First-principles data

[r2SCAN+D3(BJ)] Au2 Ba1 O4 [#88]: volume = 15.2 Å³ per atom [experiment: volume = 15.14 Å³/atom (diffraction)]
[SOGGA] Co1 Ru1 Sc4 [#97]: lowest optical phonon at the zone centre (negative if imaginary) = 75.61 cm⁻¹
[PBEsol] NbVF6 [I4/mmm], +1.5% biaxial strain in the (001) plane: lattice constant a = 5.727 Å, lattice constant c = 7.897 Å, density = 3.306 g/cm³, mean distance to the nearest neighbour = 1.998 Å, shortest distance from F to its first shell of neighbours = 1.972 Å, longest distance from F to its first shell of neighbours = 2.027 Å
[SG4] K3F2Br [Immm]: bulk modulus = 20 GPa
[vdW-DF3-opt1] NiAs-type NbS [P63/mmc], -1.5% biaxial strain in the (10-10) plane: theoretical band gap = 0.00 eV
[HSE06] NaIn3P2Te2 [P-4m2], -1% biaxial strain in the (001) plane: theoretical band gap = 1.12 eV
[r²SCAN] CuNiZn2 [P4/mmm]: volume = 12.0 Å³ per atom
[PET-MAD-S 1.6 (machine-learned potential)] ordered Ge0.7Si0.3 [#44]: energy of formation = 0.01 eV per atom